Crystal	Space group	System	Theory	Remark	Result	lab value
rhombohedral Ga₃Al₂PAs₄	R3m	-	PBE	-	formation energy -0.41 eV per atom	-
trigonal CdHgSSe (112̄0)	P3m1	4.2 Å film	LDA	-	mean distance to the nearest neighbour 2.453 Å; distance between the film's outermost nuclei 2.716 Å; shortest distance between two atoms 2.418 Å	-
ZnTiAs2S8	C2	-	MACE-MPA-0+D3(BJ) (machine-learned potential)	without LO-TO splitting	highest zone-center phonon frequency 392 cm⁻¹	-
MgGeN2	P3m1	-	HSE06	-	calculated band gap 1.36 eV	MgGeN2 (Pna21): band gap 4.28 eV (film, optical transmittance)
ordered Sc₀.₅In₀.₅N	-	thin film exposing the (110) face, about 9 Å thick ({100} on the underlying cubic axes)	r²SCAN	-	electron affinity 3.43 eV	-
YIn₃	-	thin film exposing the (111) face, about 11 Å thick, with Pd for the outermost In	PBE	-	mean distance to the nearest neighbour 2.864 Å; height between the outermost atoms 7.897 Å; distance from a replaced site to the nearest atom of the rest of the film 2.813 Å	-
Sr2LaRuO6	R-3	-	LDA	-	largest spin moment on one atom 1.477 μB	-
hexagonal WMoS₂Se₂	P6̄m2	neutral Se vacancy defect, 24-atom cell	PBE	-	calculated widest gap near the Fermi level 0.350 eV; calculated gap between filled and empty levels 0.350 eV	WMoS2Se2 (alloy, P63/mmc): optical gap 1.74 eV (nanostructure, UV-Vis absorbance)
monoclinic ordered Si₁.₅Ge₁.₅N₄	C2	-	PBEsol	doubtful	hole mass (harmonic mean over directions) 1.350 m_e	-
trigonal CaAl₂PbSi (112̄0)	P3m1	6.5 Å film	PBE	-	ionization potential 3.92 eV	-
monoclinic zirconium(IV) sulfide	P2₁/c	-	PBEsol	-	formation energy -1.57 eV per atom	ZrS2 (P-3m1): formation enthalpy -1.98 eV/atom (powder, assessed value from the OECD NEA thermochemical review)
orthorhombic ordered Mg₀.₈Zn₀.₂O (010)	Immm	6.3 Å film	SevenNet-0 (machine-learned potential)	-	surface energy 0.85 J/m²	-
monoclinic Tl₃AsSe₂S	Cm	-	PET-OMAD-S (machine-learned potential)	-	volume 27.0 Å³ per atom	-
SnBiSbTe₄	-	Al replacing Sn in a sheet, 1 in 4	PBE	-	lattice constant a 4.389 Å; height between the outermost atoms 11.17 Å; mean distance from the doped site to its 6 nearest neighbours 2.964 Å; change in area per atom -0.497 %	-
tetragonal HfSnGe₂O₈	I4̄m2	-	MACE-MPA-0 (machine-learned potential)	-	elastic constant C44 66.96 GPa; highest zone-centre vibration of the computed cell 863.8 cm⁻¹; Poisson's ratio (Hill average) 0.327; longitudinal speed of sound in a polycrystal 6.609 km/s; transverse speed of sound in a polycrystal 3.349 km/s; elastic Debye temperature 490.1 K	-
monoclinic Bi₂Sb₂Se₃Te₃	Cm	Sn replacing Bi (next to 6 Se), 1 in 6	PBE+D3(BJ)	-	lattice constant a 7.240 Å; lattice constant b 4.199 Å; lattice constant c 19.57 Å; mean distance from the doped site to its 6 nearest neighbours 2.933 Å; change in volume per atom -0.990 %	-
hexagonal MoTaSe₂S₂	P6̄m2	-	PBE+D3(BJ)	doubtful: the average over energy may be far from the value at the Fermi level itself, and can even change the other way	density of states within about 0.4 eV of the Fermi level 0.359 states/eV per atom	-
ScGe2SbSe5	P3m1	-	rev-vdW-DF2	doubtful	hole mass (harmonic mean over directions) 0.815 m_e	-
cubic titanium(IV) sulfide (001)	-	4.9 Å film	PBE	-	ionization potential 6.02 eV	-
tetragonal SrCa₃Hg₂Sn₂	P4̄m2	-	BLYP	-	bulk modulus 33 GPa	-
AlB2-type tantalum diboride (112̄0)	-	4.6 Å film	rev-vdW-DF2	-	work function 5.43 eV	TaB2 (P6/mmm): work function 4.09 eV (298 K)
hexagonal ScAgGe (101̄0)	P6̄2m	15.7 Å film	r²SCAN	-	work function 4.24 eV	-
YNbO4	P21	Sr substituting for Y, 1 in 4	PW91	-	calculated widest gap near the Fermi level 2.463 eV; calculated gap between filled and empty levels 0.000 eV	undoped YNbO4 (monoclinic fergusonite, C2/c): band gap 4.55 eV (powder, UV-vis diffuse reflectance)
Li2TaSbO6	R-3	neutral Ta vacancy, 40-atom cell	WC	-	net spin moment of the cell 5 μB; largest spin moment on one atom 0.497 μB	-